How well do first-principles methods describe C18H26Cl2N2 (P-1)?

### Volume
| source | value | notes |
|---|---|---|
| experiment | 9.48 Å³/atom | 150 K, diffraction |
| r²SCAN+rVV10 | 8.95 Å³/atom | calculated |